Simulation summary

Q: What does DD-r2SCANH give for MgLi<sub>2</sub>SnTe<sub>4</sub> (space group I-4, No. 82)?
A: The theoretical direct gap E<sub>g</sub>,dir is 2.656 eV.

Task: estimate the TPSSh result for AlN (space group Fm-3m).
Answer: theoretical direct gap E<sub>g</sub>,dir 6.805 eV
In experiments on AlN (F-43m), the smallest direct gap is 5.93 eV (film, spectroscopic ellipsometry).